{"formula": "RbNaLi2O2", "sg": "P4/nmm", "xc": "r²SCAN", "volume [Å³ per atom]": 13}
{"formula": "AlP2", "sg": "Pa-3", "xc": "r²SCAN", "volume [Å³ per atom]": 18}
{"formula": "lutetium oxide chloride", "sg": "Pmmn", "xc": "HSE06+D3", "volume [Å³ per atom]": 20}
{"formula": "Cs3LuBr6", "sg": "P2_1/c", "xc": "GGA-PBE", "volume [Å³ per atom]": 45}
{"formula": "CdTi(BO3)2", "sg": "R-3c", "xc": "r²SCAN", "volume [Å³ per atom]": 10}
{"formula": "LiMnMo2O8", "sg": "P-1", "xc": "r2SCAN+U", "volume [Å³ per atom]": 13}
{"formula": "KAlSi3O8", "sg": "Pna2_1", "xc": "r2SCAN0", "volume [Å³ per atom]": 14}
{"formula": "KNbSe2", "sg": "P6_3/mmc", "xc": "GGA-PBE", "volume [Å³ per atom]": 23, "experiment": "volume 22.34 Å³/atom (diffraction)"}
{"formula": "MgSiSe3", "sg": "P42/mnm", "xc": "r2SCAN+rVV10", "volume [Å³ per atom]": 27}
{"formula": "Tl3NpF8", "sg": "I4/mmm", "xc": "r²SCAN", "volume [Å³ per atom]": 19}
{"formula": "NaMoF6", "sg": "C2/m", "xc": "r2SCAN+U", "volume [Å³ per atom]": 17, "experiment": "NaMoF6 (Fm-3m): volume 17.19 Å³/atom (diffraction)"}
{"formula": "NbW8Mo", "sg": "R3m", "xc": "r²SCAN", "volume [Å³ per atom]": 16}
{"formula": "Ca7Y2O10", "sg": "P-1", "xc": "r²SCAN", "volume [Å³ per atom]": 14}
{"formula": "CuFeF6", "sg": "R32", "xc": "GGA-PBE", "volume [Å³ per atom]": 13}
{"formula": "CrH(NH2)2", "sg": "C2/c", "xc": "r²SCAN", "volume [Å³ per atom]": 8}
{"formula": "CdTiTeO6", "sg": "P312", "xc": "r2SCAN+rVV10", "volume [Å³ per atom]": 12}
{"formula": "TmNi4B", "sg": "P6/mmm", "xc": "GGA-PBE", "volume [Å³ per atom]": 12, "experiment": "volume 12.28 Å³/atom (diffraction)"}
{"formula": "CoHfF6", "sg": "P312", "xc": "r2SCAN+U", "volume [Å³ per atom]": 13}
{"formula": "CuAu-ordered copper aluminum selenide", "xc": "HSE06", "volume [Å³ per atom]": 22, "experiment": "CuAlSe2 (I-42d): volume 21.54 Å³/atom (diffraction)"}
{"formula": "BiMnTeO6", "sg": "C2/c", "xc": "r2SCAN+U", "volume [Å³ per atom]": 13}
{"formula": "Cr3F7", "sg": "Cmmm", "xc": "r2SCAN+U", "volume [Å³ per atom]": 14}
{"formula": "BaCu6P2", "sg": "P4/mmm", "xc": "r2SCAN+rVV10", "volume [Å³ per atom]": 16}
{"formula": "hexagonal barium vanadium trisulfide", "xc": "GGA-PBE", "volume [Å³ per atom]": 22, "experiment": "volume 21.97 Å³/atom (diffraction)"}
{"formula": "triiron tetraselenide", "sg": "C2/m", "xc": "r²SCAN", "volume [Å³ per atom]": 20, "experiment": "volume 17.70 Å³/atom (diffraction)"}
{"formula": "KMn2O4", "sg": "P-1", "xc": "r2SCAN+U", "volume [Å³ per atom]": 14}
{"formula": "Rb2CuNiCl6", "sg": "I4/mmm", "xc": "r2SCAN+rVV10", "volume [Å³ per atom]": 23}
{"formula": "CrVCl4", "sg": "P2/m", "xc": "r2SCAN+U", "volume [Å³ per atom]": 22}
{"formula": "Na3Co3Ge2O10", "sg": "Cm", "case": "no spin", "xc": "r²SCAN", "volume [Å³ per atom]": 11}
{"formula": "Ca2GaTaO6", "sg": "P2_1/c", "xc": "r²SCAN", "volume [Å³ per atom]": 11}
{"formula": "Gd4AuBi3", "sg": "Pm-3m", "xc": "r²SCAN", "volume [Å³ per atom]": 31}
{"formula": "ThMn", "sg": "Pm-3m", "xc": "r²SCAN", "volume [Å³ per atom]": 25}
{"formula": "Cs2Rb2BeP2", "sg": "R-3m", "xc": "r2SCAN+rVV10", "volume [Å³ per atom]": 37}